DFT results

ReMo2TiS8 (Imm2, No. 44), uniaxial ε_[100] = +1%, ε⊥ = 0 | PBE+D3(BJ) | near-Fermi-level density of states (DOS, window half-width ≈ 0.4 eV) 0.185 states/eV per atom | strain energy 0.994 meV/atom | uniaxial stress (+ tensile, − compressive) 2.109 GPa
Mo5TaN6 (C2/m, No. 12), uniaxial strain ∥ [010]: -2.4% | GGA-PBE | near-Fermi-level density of states (DOS, window half-width ≈ 0.4 eV) 0.425 states/eV per atom
defect chalcopyrite In2CdSe4 (I-4, No. 82) | GGA-PBE | V/N 30.1 Å^3/atom
CrSe2 (P-3m1, No. 164), (0001) in-plane biaxial strain of +3% | rev-vdW-DF2 | calculated energy band gap 0.00 eV [lab value: CrSe2 (1H (trigonal prismatic) monolayer, P63/mmc): band gap = 0.75 eV (monolayer, film, nanostructure, scanning tunneling spectroscopy)]